Calculated properties

Formula  Symmetry  Case  Functional  Remark  Result  experiment
orthorhombic FeNi<sub>2</sub>(001) slab  Cmcm  film thickness 8.7 Å  PBEsol  -  total magnetic moment per atom 1.37 Bohr magnetons per atom  -
NiWO4  P2/c  Cl substituting for O (next to 1 Ni and 2 W), 1 in 16  r²SCAN  not the ground state  calculated largest E<sub>g</sub> near the Fermi energy 1.591 eV; calculated energy gap between occupied and unoccupied states 0.000 eV  NiWO4 (P2/c): optical gap 3.0 eV (from a Tauc plot that assumes an indirect gap, at room temperature, by optical absorption, on a platelet of compacted powder)
IrNi6Cu3Ag2  Immm  -  r²SCAN  -  density of states within about 0.4 eV of the Fermi energy 0.941 states/eV per atom; spin polarisation of the electronic states near the Fermi level -51.46 %; largest on-site spin moment 0.757 μB  -
BaSrSi  Pnma  (100) surface, 12.6 Å film  HISS+SOC  -  calculated E<sub>gap</sub> 0.47 eV  -
tetragonal Cr<sub>4</sub>Ga(100) slab  I4/m  film thickness 9.5 Å  r²SCAN  doubtful: the cells may be in different spin or electronic states, so their differences needn't come from the stated change  surface energy per unit area 0.90 J m-2  -
Ag7Sn  Fm-3m  Ge substituting for Sn, 1 in 4  mBEEF  doubtful  density of states within about 0.4 eV of the Fermi energy 0.284 states/eV per atom  -
rock-salt GaN  Fm-3m  Hf substituting for Ga, 1 in 27  r²SCAN  doubtful  substitution energy E<sub>sub</sub> -2.78 eV  -
orthorhombic Hf<sub>2</sub>N<sub>2</sub>Se  Immm  -  HLE16  doubtful  hole eff. mass (directional harmonic avg.) 1.559 m₀  -
hexagonal MgZrNi  P-62m  -  r²SCAN  -  formation energy -0.19 eV/atom  -
rhombohedral discandium carbide  R-3m  -  r²SCAN  -  a-axis lattice constant 3.335 Å; unit cell dimension c 16.55 Å  a = 3.337, c = 16.346 Å (295 K, powder X-ray diffraction)
AlB2-type ZrB2  P6/mmm  -  r²SCAN  -  volume per atom 10.3 Å³ per atom  volume 10.18 Å³/atom (diffraction)
triclinic Zr<sub>3</sub>S  P1  neutral S self-interstitial (S<sub>i</sub>), 32-site supercell, μ_S at the S-rich limit  r²SCAN  -  formation energy -0.67 eV  -